{"compound": "MoAgCl6", "space_group": "R-3, #148", "method": "BEEF-vdW", "remark": "doubtful: it includes the strain energy of another functional's geometry", "formation energy [eV/atom]": -0.83}
{"compound": "BaPt3Si", "space_group": "P4/nmm, #129", "method": "DFT-HSE06", "volume [A^3/atom]": 19.7}
{"compound": "Ag7Cu", "space_group": "R-3m", "method": "MEAM (force field)", "volume [A^3/atom]": 16.3}
{"compound": "ScBiS3", "space_group": "P-1, #2", "system": "P-1 site ordering, fraction of unlike pairs = 58%", "method": "DFT-PBEsol", "volume [A^3/atom]": 24.1}
{"compound": "GdAuOSe", "space_group": "P4/nmm, #129", "method": "DFT-HSE06", "volume [A^3/atom]": 18.6}
{"compound": "FeIr2Zn", "space_group": "P4/mmm, #123", "system": "+1% isotropic strain within the (001) plane", "method": "DFT-PBEsol", "volume [A^3/atom]": 13.2}
{"compound": "Zn2Hg2SeTe3", "space_group": "Cm", "method": "MACE-MPA-0 (machine-learned potential)", "B_0 [GPa]": 39}
{"compound": "RhPt5", "space_group": "P4/mmm, #123", "method": "PET-OMat-S (machine-learned potential)", "volume [A^3/atom]": 15.4}
{"compound": "KGeO", "space_group": "I4/mmm, #139", "method": "DFT-r2SCAN", "theoretical density [g/cm³]": 3.131, "average nearest-neighbour interatomic distance [Å]": 2.071, "a-axis lattice constant [Å]": 3.722, "unit-cell parameter c [Å]": 19.56, "average nearest-neighbor distance at the 5-coordinate K site [Å]": 2.695}
{"compound": "Ti5Rh4Al", "space_group": "P4/mmm, #123", "system": "cell parameters taken from Ti5Mo4Al", "method": "DFT-HSE06", "calculated band gap [eV]": 0.00}
{"compound": "beta-cristobalite SiO2", "space_group": "I-42d, #122", "system": "[100]–[001] shear strain: +6.75%", "method": "DFT-HSE06", "calculated minimum vertical band gap [eV]": 7.491, "elastic strain energy [meV per atom]": 6.927, "shear stress [GPa]": 2.503, "measured": "unstrained SiO2 (P42/mnm): optical gap 8.75 eV (single crystal, 290 K, optical absorption threshold)"}
{"compound": "ordered InSn0.5Ge0.5Te2", "space_group": "P2/m, #10", "method": "PET-OMat-S (machine-learned potential)", "Voigt–Reuss–Hill shear modulus [GPa]": 18.69, "Hill Young's modulus E_H [GPa]": 48.87, "Voigt-Reuss-Hill Poisson ratio ν_VRH": 0.307, "longitudinal acoustic velocity (polycrystalline average) [km/s]": 3.255, "speed of sound (shear waves, polycrystal) [km/s]": 1.717, "Θ_D (elastic) [K]": 182.9}
{"compound": "Au5Li4", "space_group": "I4/mmm, #139", "method": "GAM", "formation energy [eV/atom]": -0.20}
{"compound": "CsCuC2", "space_group": "P42/mmc, #131", "method": "PET-OMat-S+D3(BJ) (machine-learned potential)", "volume [A^3/atom]": 27.3}
{"compound": "AgAlO2", "space_group": "Pna21", "system": "+0.5% uniaxial strain along [010]", "method": "DFT-r2SCAN", "lowest photon energy hν with α ≥ 10 μm⁻¹ [eV]": 4.127, "reflectivity R(λ = 589 nm) [%]": 11.40, "real part of the complex refractive index at 589 nm": 2.013, "absorption index k at 589 nm": 0.104, "real part of the complex refractive index at 193 nm": 2.082, "absorption index k at 193 nm": 0.539}
{"compound": "GeCl3", "space_group": "R-3, #148", "method": "HSE06+D3", "lowest photon energy hν with α ≥ 10 μm⁻¹ [eV]": 4.971, "reflectivity R(λ = 589 nm) [%]": 6.678, "real part of the complex refractive index at 589 nm": 1.697, "absorption index k at 589 nm": 0.000, "real part of the complex refractive index at 193 nm": 2.161, "absorption index k at 193 nm": 0.086}
{"compound": "VB4", "space_group": "Immm, #71", "system": "cell parameters taken from NbB4", "method": "DFT-r2SCAN", "D(E) averaged from about 0.2 eV below to about 0.2 eV above E_F [states/eV per atom]": 0.373}
{"compound": "Ni2Co3Ru5", "space_group": "Amm2, #38", "system": "Amm2 site ordering, fraction of unlike pairs = 50%", "method": "OFR2", "remark": "doubtful: the average over energy may be far from the value at the Fermi level itself, and can even change the other way", "D(E) averaged from about 0.2 eV below to about 0.2 eV above E_F [states/eV per atom]": 1.351}
{"compound": "Li3N", "space_group": "Cmcm", "method": "B1WC", "calculated band gap [eV]": 2.32, "measured": "Li3N (P6/mmm): band gap 2.2 eV (300 K)"}
{"compound": "HfAl2F8", "space_group": "C2/m, #12", "method": "DFT-PBEsol", "hole conductivity effective mass (directional harmonic mean) [m0]": 1.875}
{"compound": "InAsSSe2", "space_group": "P3m1", "method": "rev-vdW-DF2", "formation energy [eV/atom]": -0.34}
{"compound": "PdCu6Al7", "space_group": "P2/m, #10", "method": "DFT-r2SCAN", "B_0 [GPa]": 140}
{"compound": "hcp Cu", "space_group": "P63/mmc", "method": "MACE-MPA-0 (machine-learned potential)", "elastic tensor component C44 [GPa]": 38.57, "Voigt-Reuss-Hill Poisson ratio ν_VRH": 0.341, "longitudinal acoustic velocity (polycrystalline average) [km/s]": 4.680, "speed of sound (shear waves, polycrystal) [km/s]": 2.296, "Θ_D (elastic) [K]": 335.0, "measured": "Cu (A1 (fcc), Fm-3m): transverse speed of sound 2320 m/s; Cu (Fm-3m): Poisson's ratio 0.33 (polycrystal, cast), longitudinal speed of sound 4.76 km/s (polycrystal, 295 K), Debye temperature 345 K (calorimetric)"}
{"compound": "K2CdGeTe4", "space_group": "I-42m, #121", "method": "DFT-r2SCAN", "hole conductivity effective mass (directional harmonic mean) [m0]": 0.668}